Calculated properties

Crystal  Symmetry  Case  lab value  Method  Remark  Result
YZr3N4  Pm-3m  -  -  r2SCAN  -  bulk elastic modulus 239 GPa
HgHo2O4(100) surface  C2/m, No. 12  -  -  r2SCAN  -  surface energy 0.68 J m⁻²
Sr2Zr7O16  R-3  -  -  r2SCAN  -  formation energy -3.69 eV/atom
RuSi3Th(112) surface  I4mm, No. 107  sites: 2  -  RPA, on RPBE's structures  -  RPA adsorption energy of CO -1.77 eV
Pt5AuS8  F-43m  -  -  r2SCAN  -  calculated density 9.17 g cm⁻³; energy of cohesion 4.29 eV/atom; electronic DOS g(EF) 0.408 per eV per atom
Cu2Y2Zn(001) surface  Immm, No. 71  -  -  r2SCAN+rVV10  -  work function Φ 2.60 eV
Ge4Hf2Ti3(102) surface  P21/c, No. 14  -  -  r2SCAN  -  surface energy 1.93 J m⁻²
Al3Fe5  Im-3m, No. 229  -  -  r2SCAN  -  magnetization M 1.50 μB per atom
AlCo2Zr2  Immm, No. 71  -  -  r2SCAN  -  bulk elastic modulus 140 GPa
CN6Si4Y2  P21/c, No. 14  B dopant on a Si site (B_Si)  -  r2SCAN, against HSE06's band edges  -  deepest defect level measured from the nearest band edge 1.73 eV; dopant acceptor ionization energy EA − EV 1.73 eV
α-Fe2O3  R-3c  (01-12) surface  Fe2O3 (haematite, R-3c): mean surface energy 1.357 J/m² (surface free energy in vacuo)  r2SCAN+U+rVV10  -  surface energy 1.55 J m⁻²
Ag24AsS32Sb7(010) surface  Cm, No. 8  -  -  r2SCAN  perhaps lowered by a distortion  surface energy 0.40 J m⁻²
AgAsS  Pnma, No. 62  -  -  r2SCAN  -  calculated density 5.08 g cm⁻³; energy relative to competing phases 17 meV atom⁻¹; energy of cohesion 3.02 eV/atom
SrTe2  I4/mcm, No. 140  -  -  r2SCAN+rVV10  -  {001} Wulff area fraction 0.0 %
Ca2O3Pd  Immm, No. 71  -  -  G0W0 with spin-orbit coupling  -  calculated Eg 2.01 eV
Be35MnSe36  Cm, No. 8  -  -  r2SCAN  -  maximum local magnetic moment 4.13 μ_B; μ0M 0.00 T; min(E_non-FM) − EFM -1 meV per magnetic atom
La3OSc(100) surface  Pm-3m, No. 221  -  -  the study of a molecule's splitting in DFT (r2SCAN, on a path from the gas that only a learned potential relaxed)  on the LaSc side of (100)  DFT-r2SCAN reaction barrier for H2 dissociation starting from the free molecule and clean surface 0 eV
MgNb2Ru3(11-20) surface  P-3m1, No. 164  -  -  r2SCAN  -  surface energy 2.44 J m⁻²
defect chalcopyrite CdGa2Se4  I-4  -  volume 25.28 Å³/atom (diffraction)  r2SCAN  -  volume per atom 26.1 A^3/atom
ScNi2Al  Fm-3m  (331) surface, no spin  -  r2SCAN  -  work function Φ 3.65 eV
BaCu3Si2  Cmcm, No. 63  -  -  revTPSS  -  magnetization M 0.00 μB per atom
Pt3Sb4Sn2(11-2) surface  Pm, No. 6  -  -  r2SCAN  -  surface energy 0.84 J m⁻²
wurtzite-derived beryllium silicon nitride  -  -  -  DD-RSH-CAM  -  calculated smallest vertical gap relative to the band gap Eg, both from DD-RSH-CAM 0.17 eV
Ba8La15LuO32  R-3m, No. 166  -  -  HSE06  -  magnetization M 0.00 μB per atom
alpha-germanium(IV) nitride(0001) surface  -  -  -  band alignment (HSE06, as a correction to r2SCAN+rVV10)  about 0.3 eV less on a face of like energy  HSE06 valence band offset Ev(Si) − Ev(material) for the most stable surface 2.03 eV
FLa4N3(010) surface  Cmmm, No. 65  -  -  r2SCAN  -  surface energy 0.75 J m⁻²
Al2InP3  Cc, No. 9  -  -  a search for surface states (r2SCAN)  may differ on a face or cut of like energy  calculated intrusion of empty surface bands into the bulk gap 0.33 eV; calculated energy by which filled surface states extend into the bandgap 0.00 eV; calculated portion of the bandgap spanned by surface states 0.34 eV
Zn2Zr13(1-21) surface  P-1, No. 2  -  -  r2SCAN  -  surface energy 1.68 J m⁻²
ZnMnSi2O6  C2/c  (110) surface  -  r2SCAN+U  -  surface energy 0.90 J m⁻²
Hg2SeTe  R3m, No. 160  -  -  r2SCAN+rVV10  -  formation energy -0.18 eV/atom
Ba2ZnO3  C2/c  -  -  r2SCAN  -  formation energy -2.46 eV/atom
Na2MnAs2  Ibam  -  -  r2SCAN  -  bulk elastic modulus 29 GPa